DFT results

pyrochlore Hf2Lu2O7 by MACE-MPA-0 (machine-learned potential) → energy of formation -3.73 eV per atom
rhombohedral ordered Sc0.5Al0.5N in R-3m, rhombohedral, lattice fixed to that of InAlN2 by PBEsol → elastic constant C33 441.7 GPa, elastic constant C44 97.77 GPa, Poisson's ratio (Hill average) 0.223, longitudinal speed of sound in a polycrystal 9.160 km/s, transverse speed of sound in a polycrystal 5.468 km/s, elastic Debye temperature 824.8 K
CuAu-ordered Ga2AsSb in P-4m2, +3% biaxial strain in the (001) plane by r²SCAN (remark: without LO-TO splitting) → top optical phonon 232 cm⁻¹
Cu2NbBiO6 in R-3 by SevenNet-l3i5 (machine-learned potential) → elastic constant C44 46.94 GPa
Be2Ti3FeC in Fd-3m by PBE → net moment 0.04 μB per atom
monoclinic indium gallium aluminum oxide (InGa2AlO6) in Cm, monoclinic, -1% strain applied along the [001] axis by LDA → mean electron mass 0.24 electron masses
Li3AuF4 in I4/mmm by PET-MAD-S 1.6 (machine-learned potential) → energy of formation -2.29 eV per atom
trigonal Al5BN6 in P3m1, trigonal, pressurized to 7.5 GPa by PBEsol → hole mass (harmonic mean over directions) 0.901 m_e
Mn3NiAs in P4/mmm by PBE (remark: not the ground state) → volume 18.4 Å³ per atom
cubic zinc iron silicide (Zn2FeSi) in Fm-3m, cubic by SevenNet-l3i5 (machine-learned potential) (remark: not the ground state; without LO-TO splitting) → top optical phonon 246 cm⁻¹
orthorhombic hafnium zirconium titanium oxide (HfZr2TiO8) in C222, orthorhombic by PBEsol → volume 13.4 Å³ per atom
WHf2VO8 in Pm, on the lattice of WTi2VO8 by LDA+U → density of states within about 0.4 eV of the Fermi level 0.153 states/eV per atom, spin polarisation near the Fermi level 13.00 %, largest spin moment on one atom 1.706 μB
monoclinic hafnium tantalum vanadium nitride (HfTa2V4N7) in C2/m, monoclinic by PBE → mean distance from the V site to its 6 nearest neighbours 2.156 Å
trigonal Al3P2As in P3m1, trigonal by PBEsol → energy of formation -0.52 eV per atom
rock-salt ZrAs, (001) plane strained biaxially by +0.5% by PET-OMAD-S (machine-learned potential) → volume 19.9 Å³ per atom [observed: unstrained ZrAs (P63/mmc): volume 20.16 Å³/atom (diffraction)]
orthorhombic silver copper oxide (AgCuO) in Cmme, orthorhombic by r²SCAN → calculated band gap 0.46 eV
SnPtSe4, sheet, +2.4% biaxial strain in its plane by rev-vdW-DF2 → electron affinity 4.86 eV
orthorhombic hafnium vanadium silicide (HfV3Si4) in Pmm2, orthorhombic, (100) plane strained biaxially by +2% by PBE → lattice constant a 3.039 Å, lattice constant b 8.028 Å, lattice constant c 4.738 Å, density 6.373 g/cm³, mean distance to the nearest neighbour 2.558 Å, shortest distance from V to its first shell of neighbours 2.499 Å
SrB2VO6 in R-3 by PBE+U → energy of formation -2.92 eV per atom
thortveitite-type In2Si2O7, +1.2% strain applied along the [100] axis by PBEsol → lattice constant a 6.713 Å, lattice constant b 8.632 Å, lattice constant c 4.712 Å, density 4.961 g/cm³, mean distance to the nearest neighbour 1.725 Å, shortest distance from Si to its first shell of neighbours 1.624 Å [observed: In2Si2O7 (C2/m): a = 6.626, b = 8.604, c = 4.707 Å (single crystal, 300 K, single-crystal X-ray diffraction, on the paper's own axes); unstrained In2Si2O7 (C2/m): density 5112 kg/m³]
tetragonal AlSiGeTaO8 in I-4m2, tetragonal, (001) plane strained biaxially by +0.5% by HSE06@PBE → calculated smallest direct gap 5.946 eV
trigonal Cd5MgS3Se3 in P3m1, trigonal, (0001) plane strained biaxially by -1.5% by PBE+D4 → calculated smallest direct gap 0.780 eV
TiSiC2 in P3m1, on the lattice of HfSiC2 by GW (G₀W₀@PBE) → calculated smallest direct gap 1.776 eV
TaNbC in P3m1, +1.5% biaxial strain in the (0001) plane by PBE → density of states within about 0.2 eV of the Fermi level 0.314 states/eV per atom